First-principles data

Calculations on ThFe4Al8 in I4/mmm with r²SCAN (remark: doubtful: it includes the strain energy of another functional's geometry) yield an E$_{form}$ of -0.34 eV/atom.

Calculations on Ni$_6$InSn in P4/mmm, tetragonal with BLYP yield an E$_{form}$ of -0.03 eV/atom.

Calculations on ScSbNi$_2$O$_6$ in R3, rhombohedral with PBE+U yield an E$_{form}$ of -2.19 eV/atom.

Calculations on Na$_3$LiI$_4$ in R$\bar{3}$m, rhombohedral with PBEsol (remark: doubtful: it includes the strain energy of another functional's geometry) yield an E$_{form}$ of -1.39 eV/atom.

Calculations on La$_2$FeAlO$_6$ in P4/mmm, tetragonal with vdW-DF-cx (remark: doubtful: it includes the strain energy of another functional's geometry) yield an E$_{form}$ of -3.06 eV/atom.

Calculations on Ru$_3$Ge$_2$ in P$\bar{6}$m2, hexagonal with PBEsol yield an E$_{form}$ of 0.08 eV/atom.

Calculations on strontium disilicide (SrSi$_2$) in P$\bar{3}$m1, trigonal with r²SCAN yield an E$_{form}$ of -0.42 eV/atom. Measurements on SrSi2 (I41/amd) find a formation enthalpy of -120.9 kJ/mol (298 K, Knudsen effusion mass spectrometry and weight loss).

Calculations on CuAuTe in Cmcm, orthorhombic with PBEsol yield an E$_{form}$ of 0.15 eV/atom.

With PET-OMat-S (machine-learned potential), we obtain for ZrRuPdSi$_2$ in I$\bar{4}$m2, tetragonal an E$_{form}$ of -0.77 eV/atom.

With r²SCAN, we obtain for Zr$_2$AlC MAX phase in P6$_3$/mmc, hexagonal an E$_{form}$ of -0.78 eV/atom.

Calculations on Y$_3$ScO$_6$ in R$\bar{3}$, rhombohedral with PBE yield an E$_{form}$ of -3.67 eV/atom.

With PBEsol, we obtain for ZrWTe$_8$ in P422, tetragonal an E$_{form}$ of -0.30 eV/atom.

With PBE, we obtain for NbRu3O8 in Cmmm an E$_{form}$ of -1.43 eV/atom.

With MACE-MPA-0 (machine-learned potential), we obtain for bismuth dioxide (BiO$_2$) in P4$_2$/mnm, tetragonal (rutile-type starting structure) an E$_{form}$ of -1.16 eV/atom.

With revPBE, we obtain for Hf3SnO8 in P-43m an E$_{form}$ of -2.81 eV/atom.

Calculations on Au$_5$PdSn$_6$ in P$\bar{3}$m1, trigonal with SevenNet-0 (machine-learned potential) yield an E$_{form}$ of -0.25 eV/atom.

Calculations on InAl3O6 in R3 with PBE (remark: doubtful: it includes the strain energy of another functional's geometry) yield an E$_{form}$ of -2.70 eV/atom.

With LDA, we obtain for Pt2Pd2SiGe3 in Pm an E$_{form}$ of -0.53 eV/atom.

With PBE+U, we obtain for Cs$_4$Ni$_3$ZnF$_{12}$ in R$\bar{3}$m, rhombohedral an E$_{form}$ of -2.66 eV/atom.

Calculations on GeIn3SbSe7 in P3m1 with rev-vdW-DF2 yield an E$_{form}$ of -0.40 eV/atom.

With r²SCAN, we obtain for HfSn3Te8 in R-3m (remark: doubtful: it includes the strain energy of another functional's geometry) an E$_{form}$ of -0.31 eV/atom.

Calculations on Ta2NbAsO10 in Amm2 with r2SCAN+D3(BJ) (remark: doubtful: it includes the strain energy of another functional's geometry) yield an E$_{form}$ of -2.45 eV/atom.

Calculations on NaAg$_4$Sb$_2$ in R$\bar{3}$m, rhombohedral with SevenNet-0 (machine-learned potential) yield an E$_{form}$ of -0.14 eV/atom.

Calculations on Cd$_2$SSe in P4/nmm, tetragonal with LDA yield an E$_{form}$ of -0.51 eV/atom.